Simulation summary

DFT-r2SCAN predicts that the 10 O atoms (those within 4 Å of the defect) at an O vacancy (charge +2; the missing O was bonded to 2 Ga and 1 Zn; nearest metals Zn at 2.7 Å, Ga at 2.7 Å, Ga at 3.1 Å, Zn at 3.7 Å and Ga at 3.8 Å) in amorphous ternary oxide containing gallium and zinc in a mole ratio of 1 to 1 (remark: not checked against measurements; a learned potential made the glass; without the cell's charged background, about 0.2 eV higher per unit of positive charge) has a site-averaged initial-state O 1s CLBE shift relative to the same sites without the defect of 0.09 eV.
harmonic transition-state theory on RPBE//rev-vdW-DF2 gives H atom transfer from adsorbed SiHBr₃ to the Si-terminated (112) surface of tetragonal WSi₂, leaving SiBr₃* (remark: the reactant is unbound in this method, so this means little) a 200 °C forward rate constant, log10(k/s⁻¹) of 7.4, a 300 °C forward rate constant, log10(k/s⁻¹) of 8.3 and a 400 °C forward rate constant, log10(k/s⁻¹) of 8.9.
r2SCAN-D4//ωB97X-D3(BJ) gives the gas-phase ion-pair formation e⁻ + InCpMe → InMe⁺ + Cp⁻ + e⁻ (remark: not checked against measurements) a thermochemical threshold at 0 K of 6.85 eV.
DD-RSH-CAM gives a substitutional phosphorus impurity at the oxygen site (P(O)) in cubic yttria (remark: an unsure finite-size correction; the host's gap may be too wide; this method missed its lab check) a (+/5+) level relative to the valence band maximum of 3.65 eV and a (+/5+) level's depth below the conduction band minimum of 3.43 eV.
r2SCAN+rVV10 gives a Cl atom (in Cl2Ge; bonded to Ge, and to Ru of the surface) of reacted GeCl4 (split into Cl2Ge (on O and Ru) and 2 × Cl (on Ru)) on (2×2)-O/Ru(0001) (0.25 ML, hcp hollow) (coverage 0.99 × 10¹⁴ cm⁻²) (remark: other products may be lower) a d(Cl–Ge) of 2.42 Å, a distance from adsorbate Cl to the bonded surface Ru atom of 2.48 Å and a vertical offset Δz from the highest non-H atom of the pre-adsorption surface of 1.3 Å.
DFT-r2SCAN gives cubic rhodium silicide [P2₁3] a cell length a of 4.683 Å. Experiment gives it a = 4.686 Å (single crystal, single-crystal X-ray diffraction).
ωB97X-D3(BJ) predicts that gaseous AlMe2(dmae) (name: (2-dimethylaminoethoxo)dimethylaluminium) has a net atomic charge of aluminum in the Hirshfeld scheme of 0.46 e, a net Hirshfeld charge of each methyl (CH3) ligand of -0.24 e and a Hirshfeld charge on the 2-dimethylaminoethoxo ligand of 0.00 e.
r2SCAN-D4//ωB97X-D3(BJ) gives gaseous CBrI3 (name: bromotriiodomethane) (remark: not checked against measurements) an ionization energy (adiabatic, cation rearranged) of 8.80 eV, a VEA of 1.74 eV, an adiabatic electron affinity of 2.36 eV and an anion VDE of 2.78 eV.
DFT-r2SCAN gives an excess Mg atom in non-crystalline MgSiO₃ (q = +2, average of the lowest-energy sites of the cells) (remark: a learned potential made the glass) a Bader effective charge of Mg, positive for electron loss of 1.77 e and a total magnetic moment of 0 Bohr magnetons.
DD-RSH-CAM gives a ruthenium interstitial (Ruᵢ) in InAl₇N₈ [Cm] (alloy with ordered site occupancies) (remark: this charge state isn't settled) a Ru–N nearest-neighbour bond length for charge +3 of 2.05 Å, a Ru–N nearest-neighbour bond length for charge +2 of 2.16 Å, a Ru–N nearest-neighbour bond length for charge +1 of 2.21 Å, a Ru–N nearest-neighbour bond length for charge -1 of 2.02 Å and a Ru–N nearest-neighbour bond length for charge -2 of 2.09 Å.
DFT-r2SCAN predicts that the titanium–nitrogen complex (Ti(Hf)–Nᵢ) in monoclinic hafnia (charge +1, C1 symmetry, local vibrational mode: the only one) (remark: its lab check passed, but had no case like this) has a harmonic wavenumber shift Δν for ¹⁵N-for-¹⁴N substitution at the defect's nitrogen atom of -15.9 cm^-1 and a harmonic isotopic shift on replacing ¹⁶O with ¹⁸O at a site 1.43 Å from the defect's N of -14.1 cm^-1.
PBE0-D3(BJ)/SMD//B3LYP-D4 with no outer waters predicts that the ligand exchange reaction [Ni(C₂H₃N₃)(H₂O)₅]²⁺ + C₂H₃N₃ → [Ni(C₂H₃N₃)₂(H₂O)₄]²⁺ + H₂O in water (ligand, in any protonation state: 1,2,4-triazole) (remark: the same calculation in ωB97M-V/SMD missed its lab check; the method's mean absolute error on like measurements is 8.8 log units) has a binding constant expressed as log10 K at 25 °C of 2.2.
ωB97M-V/SMD//B3LYP-D4 predicts that the third transition state in the aqueous cleavage of the Ga-O bond of Ga(OH)F(H2O)-OGa(OH)2(H2O) (a cluster model of Ga2O3) by HF2⁻ (3 further explicit waters, etchant at 1 mol/L, a path on which the metal first binds the new group; at this point: Ga-O breaks) has a Ga-O Wiberg bond order (bond to the leaving group) of 0.07, an intrinsic atomic orbital (IAO) charge on the Ga center of 1.42 e and a leaving O atom charge (IAO) of -0.87 e.
DFT-r2SCAN gives interstitial Ru in rutile SnO2 [P42/mnm] (remark: the spin is unsure; a lower state may be missing) an unpaired-spin count for q = +4 of 2, an unpaired-spin count for q = +3 of 1, an unpaired-spin count for q = +2 of 0.0, a local magnetic moment on the Ru atom in charge state +4, within its PAW sphere of 1.51 Bohr magnetons and a local magnetic moment on the Ru atom in charge state +3, within its PAW sphere of 0.83 Bohr magnetons.
DFT-r2SCAN predicts that Hf₂Al [I4/mcm] has a cell length a of 6.807 Å and a c of 5.240 Å. In the lab, it shows a = 6.776, c = 5.372 Å.
r2SCAN ΔSCF predicts that the phosphorus self-interstitial (Pᵢ) in zincblende indium(III) phosphide (charge -1, atom: In with 4 P at 2.46 to 2.59 Å, 2.5 Å from the defect) (remark: such values missed their lab check, which had only other elements; one k-point can split like atoms by about 0.3 eV) has an E_B(In 3d) − E_B(In 3d, perfect crystal) of -0.60 eV, an In 3d BE shift due to initial-state effects, relative to the perfect lattice of -0.50 eV and a final-state term of the In 3d CLS (referenced to the defect-free bulk) of -0.10 eV.
rev-vdW-DF2 gives Al(N(CH3)2)2Cp adsorbed on Al-terminated Al3Ta(110) (remark: this method missed its lab check) a formation energy referenced to the free CpAl(N(CH₃)₂)2 molecule of -3.08 eV and an E_f (vs. Al(s), CH₄(g), NH₃(g), H₂(g)) of 6.14 eV.
transition-state theory on r2SCAN+rVV10 gives the reaction [C2H3O2]* + Hf(OtBu)4 → OtBu* + [C2H3O2]Hf(OtBu)3 (Hf(OtBu)4 = tetrakis(tert-butoxo)hafnium) at a full inhibitor layer of acetic acid (bound by AcOH + OH* → C2H3O2* + H2O; 3.4 per nm²), less one molecule per cell, on OH-terminated amorphous SiO₂ (4.1 OH nm⁻²) (supercell area 1.45 nm², p_gas = 10 Pa) (remark: not checked against measurements; one patch of a glass that a learned potential made; the slab has a lower form; with estimated vibrations) a log10 of the net turnover frequency in s⁻¹ at 150 °C, neglecting competing reactions of -3.7, a log10 of the net turnover frequency in s⁻¹ at 250 °C, neglecting competing reactions of -4.3 and a log10 of the net turnover frequency in s⁻¹ at 350 °C, neglecting competing reactions of -4.6.
r2SCAN with HSE06 band edges gives a substitutional strontium impurity at the copper site (Sr(Cu)) in cuprite copper(I) oxide (remark: a further charge may be stable; this method missed its lab check) a highest stable charge q of 1 e and a q_min (lowest stable charge state) of 0.00 e.
r2SCAN+rVV10 gives polar o-Hf₀.₅Zr₀.₅O₂ with 3.12% of the cations replaced by Mg and 1.56% of the O sites left vacant as compensation ((001) film, +3% biaxial strain, one Zr₁₆Hf₁₅MgO₆₃ SQS) (remark: not checked against measurements) a one third of the trace of the static dielectric tensor at fixed strain of 26.8, a static relative permittivity ε_r along the film normal at constant strain of 28.0, a mean optical dielectric constant of 4.80, an ε_aa(0) at fixed strain, a being the long axis of 21.0, a static relative permittivity ε_r along the b axis at constant strain of 31.3 and a static dielectric constant along the polar c axis at fixed strain of 28.0.
ωB97X-D3(BJ) gives gaseous HfS⁻ (doublet, anion of: hafnium monosulfide) a distance between Hf and S of 2.257 Å.
DD-PBE0 predicts that N on O's site in amorphous InGaZnO4 (at an O site originally bonded to Ga at 1.84 Å, Ga at 1.88 Å, Zn at 2.03 Å) (remark: a learned potential made the glass; not checked against measurements, and a related check on crystals missed; a single hole may be bound too weakly; one site in one model) has an effective correlation energy U of -0.02 eV.
DFT-r2SCAN predicts that a nickel interstitial (Niᵢ) in w-indium(III) nitride has a Bader charge on Ni for defect charge state q = +2 of 0.70 e.
optB88-vdW//rev-vdW-DF2 predicts that cyclo[CCH2CH2CCHCH2CH2CH] adsorbed on Ir(211) (remark: the same calculation in rev-vdW-DF2 missed its lab check) has a ΔE_f [CH₄(g)/H₂(g) reference] of 5.78 eV.
a mean-field microkinetic model on rev-vdW-DF2 (worse than guessing on published processes) predicts that AB-type thermal ALD of IrSi (A = IrCp(C2H4)2, B = Si₃H₈) on Si-terminated IrSi(011) (cell axes b < a < c) (doses: 10 Pa for 2 s then 100 Pa for 10 s, with 5 s purges) (remark: this model missed its lab check; growth from the precursor alone may be false; the model has no sink for the precursor's carbon, so any that stays limits growth; no growth of IrSi, with solid C favoured; that may be false, as this functional puts deposition too far uphill) has a net Ir GPC at 200 °C of 0.00 atoms/nm² and a net Si GPC at 200 °C of 0.00 atoms/nm².
r2SCAN-D4//ωB97X-D3(BJ) gives the gas-phase dissociative ionization e⁻ + Ir(allyl)(CO) → Ir(CO)⁺ + allyl + 2 e⁻ (remark: not checked against measurements) a thermochemical threshold at 0 K of 11.61 eV.
ωB97X-D3(BJ) gives the reactant complex (Ru(C₆H₆) + Si(OH)(NH₂)₃ → RuH(OSi(NH₂)₃)(C₆H₆), gas phase) (triplet; second reactant: a molecular model of a silanol on nitride; surface modeled: silicon nitride) an additional inter-reactant Ru–N bond distance of 2.24 Å, a Mayer bond order of the additional Ru–N bond between the two reactants of 0.36, a net charge of the first reactant fragment from Hirshfeld population analysis of -0.08 e and a net spin population on the first reactant fragment of 1.92.
transition-state theory on r2SCAN+rVV10 gives the etch step (*Ge)2GeCl2 → the surface without it + GeCl2(g) (GeCl2 leaving; once the site has reacted with 1 HCl) on Ge(100)(2×1)-Cl, one Cl atop each dimer atom (1.28 nm² supercell) (remark: this method missed its lab check on barriers; a lower path may exist; includes the strain of a crowded layer; the products lie above the transition state) a log10 of the rate constant for crossing the barrier (in s⁻¹) at 25 °C of -10.3, a log10 of the rate constant for crossing the barrier (in s⁻¹) at 250 °C of 0.4 and a log10 of the rate constant for crossing the barrier (in s⁻¹) at 600 °C of 6.1.
DD-PBE0 predicts that F on O's site in amorphous In-Zn oxide (In:Zn = 2:1) (at an O site originally bonded to In at 2.05 Å, In at 2.10 Å, In at 2.20 Å, In at 2.34 Å) (remark: a learned potential made the glass; not checked against measurements; one site in one model) has an energy change on filling the oxygen vacancy from ½F₂ (charge 0 before and +1 after, Fermi level at the conduction band edge, negative if favourable) of -4.86 eV and an energy change on filling the oxygen vacancy from ½F₂ (charge +2 before and +1 after, Fermi level at the conduction band edge, negative if favourable) of -3.73 eV.
rev-vdW-DF2//r2SCAN+rVV10 gives the reaction RuO4 → RuO4(H)* (in which the surface's Si-H bond parts, with what it took from the surface in brackets) on (0001)-oriented β-Si₃N₄ surface exposing 6.0 Si-H sites/nm² and 6.0 NH sites/nm² (surface cell area 1.50 nm²) (remark: not checked against measurements) a reaction energy from the separated reactants to the adsorbed products of -2.79 eV.
HSE06 on r2SCAN geometries gives a Zn atom (bonded to 4 O; to 5 O without the defect; 2.62 Å from the defect) at an O vacancy holding one H (charge -1; as H on metal; the missing O was bonded to 2 In, 1 Ga and 1 Zn; nearest metals Ga at 1.8 Å, In at 1.9 Å, Zn at 2.6 Å, In at 3.0 Å and Ga at 3.6 Å) in amorphous indium gallium zinc oxide with an atomic ratio of In:Ga:Zn = 1:3:2 (remark: such values missed their lab check; a learned potential made the glass; it may ionize in a larger cell; metals trap two of the electrons, and in HSE06 such forms are almost never as stable as charge +1) a C_Q (e²qQ/h) of ⁶⁷Zn of 29.1 MHz.
HSE06 on r2SCAN geometries predicts that an O atom (bonded to 4 In; 3.09 Å from the defect) at interstitial H (charge +1; as a hydroxyl; nearest metals In at 2.6 Å, In at 2.7 Å, In at 2.9 Å, In at 3.0 Å and In at 3.2 Å) in amorphous ternary oxide containing indium and zinc in a mole ratio of 5 to 1 (remark: such values missed their lab check; a learned potential made the glass) has a ¹⁷O quadrupole coupling constant (C_Q) of 2.48 MHz.